* L12 FePd3, ε_[110] = -1.6%, uniaxial: DFT-HSE06 average DOS within approximately ±0.2 eV of the Fermi level 0.327 states/eV per atom, electron spin polarization in an energy window around EF -52.06 %, maximum spin magnetic moment on a single atom 3.851 μ_B, strain energy per atom 2.035 meV atom⁻¹, uniaxial tensile stress (negative in compression) -3.194 GPa; vs measured: unstrained FePd3 (ordered AuCu3 type, Pm-3m): ordered moment = 2.73 μB (for Fe)
* TaTi2Se6 (space group C2/m), -3.6% biaxial strain in the (001) plane, other dimensions held: r²SCAN+SOC average DOS within approximately ±0.2 eV of the Fermi level 0.380 states/eV per atom
* Ge1 N1 Sc3 (space group Pm-3m, No. 221): DFT-HSE06 average DOS within approximately ±0.2 eV of the Fermi level 0.463 states/eV per atom, isotropic shear modulus μ (Hill approximation) 89.69 GPa, polycrystalline Young's modulus (Hill) 217.1 GPa, elastic constant C11 260.6 GPa, elastic constant C12 57.04 GPa, elastic constant C44 82.41 GPa
* Co1 Fe1 (space group Pnma, No. 62): DFT (LDA) average DOS within approximately ±0.2 eV of the Fermi level 1.023 states/eV per atom, electron spin polarization in an energy window around EF -65.16 %, maximum spin magnetic moment on a single atom 2.662 μ_B; vs measured: Fe0.5Co0.5 (alloy): ordered moment = 2.9 μB (for Fe, neutron diffraction)
* Ag1 Sc2 (space group I4/mmm, No. 139): DFT-PBEsol average DOS within approximately ±0.2 eV of the Fermi level 1.903 states/eV per atom, ⟨vF⟩ 1.952 10⁵ m/s
* B4 Co2 Nb1 (space group Immm, No. 71), cell parameters taken from CrCo2B4: DFT-r2SCAN average DOS within approximately ±0.2 eV of the Fermi level 0.215 states/eV per atom, isotropic shear modulus μ (Hill approximation) 275.9 GPa, polycrystalline Young's modulus (Hill) 691.1 GPa, ν (Hill average) 0.252, speed of sound (longitudinal, polycrystalline) 10.19 km/s, transverse sound velocity vt of the polycrystalline aggregate 5.865 km/s
* Ti5Al2C3 MAX phase, under biaxial strain of +2% in the (11-20) plane: DFT (LDA) average DOS within approximately ±0.2 eV of the Fermi level 0.358 states/eV per atom
* C15 PuPt2: DFT-r2SCAN average DOS within approximately ±0.2 eV of the Fermi level 1.651 states/eV per atom, electron spin polarization in an energy window around EF 68.42 %, maximum spin magnetic moment on a single atom 5.145 μ_B
* Bi1 Sb1 W1 (space group C2/m, No. 12): rev-vdW-DF2 (remark: doubtful: it relaxed to a cell whose proportions differ from the given one's by over 8%) average DOS within approximately ±0.2 eV of the Fermi level 0.509 states/eV per atom
* Ni1 Te2 (space group R-3m, No. 166): optB88-vdW average DOS within approximately ±0.2 eV of the Fermi level 0.672 states/eV per atom, ⟨vF⟩ 4.137 10⁵ m/s
* Ga1 Ru3 (space group Pm-3m, No. 221), cell parameters taken from Fe3Ga: DFT-HSE06 average DOS within approximately ±0.2 eV of the Fermi level 0.589 states/eV per atom, ⟨vF⟩ 6.468 10⁵ m/s
* Ni1 Ru4 V5 (space group P4/mmm, No. 123): BLYP average DOS within approximately ±0.2 eV of the Fermi level 1.424 states/eV per atom
* orthorhombic NiSi (space group Pnma, No. 62), [001]–[010] shear strain: +6.75%: DFT-HSE06 average DOS within approximately ±0.2 eV of the Fermi level 0.204 states/eV per atom
* Hf2 Ni1 Pt1 Si4 (space group Pm, No. 6), under biaxial strain of +1.5% in the (001) plane: revTPSS average DOS within approximately ±0.2 eV of the Fermi level 0.300 states/eV per atom
* Cu1 Fe1 Ga2 (space group P4/mmm, No. 123), ε_[001] = -1.2%, uniaxial: DFT (LDA) (remark: doubtful: it relaxed to a cell whose proportions differ from the given one's by over 8%) average DOS within approximately ±0.2 eV of the Fermi level 0.630 states/eV per atom, ⟨vF⟩ 3.880 10⁵ m/s, maximum spin magnetic moment on a single atom 0.000 μ_B, strain energy per atom 0.657 meV atom⁻¹, uniaxial tensile stress (negative in compression) -1.498 GPa
* Co1 Cu1 (space group R-3m, No. 166), P = 10 GPa: WC average DOS within approximately ±0.2 eV of the Fermi level 0.958 states/eV per atom, ⟨vF⟩ 3.465 10⁵ m/s, electron spin polarization in an energy window around EF -63.15 %, maximum spin magnetic moment on a single atom 1.553 μ_B
* Er1 Ni1 Sb1 (space group F-43m, No. 216), cell parameters taken from ErNiBi: DFT (LDA) average DOS within approximately ±0.2 eV of the Fermi level 3.687 states/eV per atom, ⟨vF⟩ 0.489 10⁵ m/s, electron spin polarization in an energy window around EF -92.58 %, maximum spin magnetic moment on a single atom 2.559 μ_B
* In1 La1 Ni2 (space group P63/mmc, No. 194): DFT-PBEsol average DOS within approximately ±0.2 eV of the Fermi level 0.688 states/eV per atom, total-energy difference E − E_Pmma 67.10 meV atom⁻¹
* ordered Sn2CTe0.5Se0.5 (space group P-6m2, No. 187): SCAN average DOS within approximately ±0.2 eV of the Fermi level 0.385 states/eV per atom
* Zr3TiBi4 (space group P3m1): LDA+SOC average DOS within approximately ±0.2 eV of the Fermi level 0.631 states/eV per atom
* In1 Pt2 (space group P63/mmc, No. 194), P = 15 GPa: r²SCAN+SOC average DOS within approximately ±0.2 eV of the Fermi level 0.270 states/eV per atom
* rutile TaO2 (space group P42/mnm, No. 136), under biaxial strain of -1.2% in the (110) plane: DFT-PBEsol average DOS within approximately ±0.2 eV of the Fermi level 0.380 states/eV per atom, strain energy per atom 7.242 meV atom⁻¹, half-trace of the in-plane stress tensor (compression negative) -8.168 GPa
* AlMo3 (space group Fm-3m): DFT-PBEsol average DOS within approximately ±0.2 eV of the Fermi level 0.818 states/eV per atom, ⟨vF⟩ 4.505 10⁵ m/s, isotropic shear modulus μ (Hill approximation) 63.17 GPa, polycrystalline Young's modulus (Hill) 173.8 GPa, elastic constant C11 274.1 GPa, elastic constant C12 210.9 GPa
* Au1 La1 (space group P63/mmc, No. 194): BEEF-vdW average DOS within approximately ±0.2 eV of the Fermi level 1.064 states/eV per atom, ⟨vF⟩ 2.229 10⁵ m/s